Compound  Symmetry  Case  Functional  Remark  Result  measured
Ca2BiI  P4/mmm  P2/m order with 67% unlike pairs  r²SCAN  -  DOS within ~0.4 eV of EF 0.083 states/eV per atom; energy per atom referenced to the R-3m atomic arrangement 62.13 meV per atom  -
Na2Li2TaO4  C2/m  -  LDA  -  DOS within ~0.2 eV of EF 0.222 states/eV per atom  -
Fe5CoPt6  Immm  -  SevenNet-l3i5 (machine-learned potential)  -  formation energy per atom -0.24 eV atom⁻¹  -
NbSe  P-6m2  on the lattice of NbS  HSE  -  calculated band gap 0.00 eV  -
Zr8V  I4/mmm  +1.5% biaxial strain in the (001) plane  PET-OMat-S (machine-learned potential)  -  strain energy per atom 2.373 meV per atom; average of the two in-plane principal stresses (tension taken as positive) 1.268 GPa  -
Mg2Mn2S3Se  Cm  +2% uniaxial strain along [001]  M06-2X  -  calculated band gap 5.27 eV  -
Al5Te6  C2/m  -  GGA-PBEsol  -  wavenumber of the lowest-lying optical phonon at the Brillouin zone centre (negative if imaginary) 63.05 cm-1  -
AlB2N2As  P3m1  -  HSE  -  calculated minimum direct band gap 0.823 eV  -
SrMnF6  P312  on the lattice of CaMnF6  DD-RSH-CAM  -  calculated band gap 9.21 eV  -
Mn3Si2  R-3m  -  r²SCAN  -  magnetic moment 1.03 μ_B/atom  -
Ti2InTe4  P2/m  on the lattice of Zr2InTe4  HSE  -  calculated band gap 0.00 eV  -
MnCu5Sb  P4/mmm  -  r²SCAN  -  magnetic moment 0.63 μ_B/atom  -
ZrSHCl  R3m  -  rev-vdW-DF2  -  Hill shear modulus 30.11 GPa; E_VRH 75.17 GPa; C11 183.5 GPa; C12 51.55 GPa; C13 9.87 GPa  -
HfZr4In  Cmmm  -  PET-MAD-S 1.6 (machine-learned potential)  -  Hill shear modulus 32.29 GPa; E_VRH 86.21 GPa; ν (Hill average) 0.335; longitudinal wave velocity of the polycrystalline aggregate 4.017 km s⁻¹; polycrystalline shear wave velocity 2.001 km s⁻¹; ΘD (elastic) 236.5 K  -
KUCuS3  Cmcm  +1.5% uniaxial strain along [001], other dimensions held  CHGNet 0.3.0 (machine-learned potential)  -  strain energy per atom 0.923 meV per atom; uniaxial stress (tension positive) 0.811 GPa  -
BaGa2HfO6  P4/mmm  -  MACE-MPA-0 (machine-learned potential)  -  Hill shear modulus 74.80 GPa; E_VRH 194.9 GPa; C11 256.2 GPa; C12 152.4 GPa; C13 103.0 GPa; C33 256.4 GPa  -
Ti2Fe2Ir2SnAl  P-4m2  -3% uniaxial strain along [110]  HSE  -  magnetic moment 0.13 μ_B/atom  -
Rh  Fm-3m  -1% uniaxial strain along [110]  r²SCAN  -  DOS within ~0.2 eV of EF 1.255 states/eV per atom; mean Fermi velocity ⟨vF⟩ 6.335 10⁵ m/s; strain energy per atom 1.991 meV per atom; uniaxial stress (tension positive) -4.707 GPa  -
CrMoO6  P4/mmm  on the lattice of WMoO6  GGA-PBEsol  -  magnetic moment 0.04 μ_B/atom  -
alpha-CTa2  -  at 7.5 GPa  PET-OMat-S (machine-learned potential)  -  cell volume per atom 13.5 Å3/atom  CTa2 (P-3m1) at ambient pressure: volume 13.77 Å³/atom (293 K, diffraction)
Co2Ag2Sn3  Amm2  -  HSE03  -  calculated band gap 0.00 eV  -
Ag2HgSiSeTe3  Cm  -  MVS  doubtful  orientationally averaged effective hole mass (harmonic average) 0.323 m₀  -
Cd4Mn6TeS3Se6  Pm  -  MACE-MPA-0 (machine-learned potential)  -  wavenumber of the lowest-lying optical phonon at the Brillouin zone centre (negative if imaginary) 24.55 cm-1  -
Lu2S3  R-3m  -  N12-SX  -  calculated minimum direct band gap 3.523 eV  -
ZrSn2PtS8  P3m1  -  HSE  -  calculated band gap 1.39 eV  -
Ru7Co  Fm-3m  -  r²SCAN  -  unit cell dimension a 7.497 angstrom; theoretical density 12.08 g/cc; mean nearest-neighbour distance 2.651 angstrom; min. Ru–1NN distance 2.651 angstrom; distance from Ru to its farthest first-shell neighbor 2.651 angstrom  -
Co2MnGa  P4/mmm  started as P4/mmm (form 2)  SevenNet-l3i5 (machine-learned potential)  doubtful: it relaxed to a cell whose proportions differ from the given one's by over 8%  cell volume per atom 11.8 Å3/atom  -
IrCu4Al2  R-3m  -  GGA-PBEsol  -  cell volume per atom 12.9 Å3/atom  -
Mo3Co2Ni  P-6m2  -  PET-OMat-S (machine-learned potential)  -  wavenumber of the lowest-lying optical phonon at the Brillouin zone centre (negative if imaginary) 73.09 cm-1  -
Ge3S2Te4  P3m1  at 2 GPa  r²SCAN+rVV10  -  cell volume per atom 23.9 Å3/atom  -
BaSe2Mo2O11  Cmc21  +0.75% biaxial strain in the (010) plane  GGA-PBEsol  -  unit cell dimension a 16.02 angstrom; lattice constant b 7.833 angstrom; lattice parameter c 7.855 angstrom; theoretical density 4.470 g/cc; mean nearest-neighbour distance 1.799 angstrom; min. Mo–1NN distance 1.721 angstrom  BaSe2Mo2O11 (Cmc21): a = 15.883, b = 7.887, c = 7.78 Å (single crystal, single-crystal diffraction, on the paper's own axes)
K2TeCl4Br2  I4/mmm  -  HSE  -  calculated band gap 2.91 eV  -